First-principles data

At the r2SCAN+rVV10 level, Sr2Ir3O8 in C2/m shows a theoretical band gap of 0.22 eV.

In experiments on GaTe (C2/m), the volume is 29.94 Å³/atom (diffraction). At the r2SCAN+rVV10 level, hexagonal GaTe in P63/mmc shows a volume of 30.3 Å³/atom.

According to r2SCAN, the (10-12) surface of theta-Ni2Si (non-spin-polarized) has a surface energy of 1.96 J/m2.

At the r2SCAN+rVV10 level, Cd27Te23Se4 in F-43m shows an energy of formation of -0.50 eV/atom.

According to r2SCAN+U, Y2NiCrO6 in P2_1/c has a density of 5.85 g/cm³ and an energy above competing phases of 1 meV/atom.

At the r2SCAN level, the (103) surface of perovskite-type AgTiO2F (remark: perhaps lowered by a distortion) shows a surface energy of 0.49 J/m2.

According to r2SCAN, a hydrogen interstitial in SrLaScHfO6 in Pc has a binding energy of one added H atom of -2.72 eV, a volume that one added H atom takes up of 3.3 Å³ and a change of the cell's net moment with one H atom added of 1 μB.

At the r2SCAN level, Ni2Cu10AgAu11 in P4/mmm shows a volume of 14.4 Å³/atom.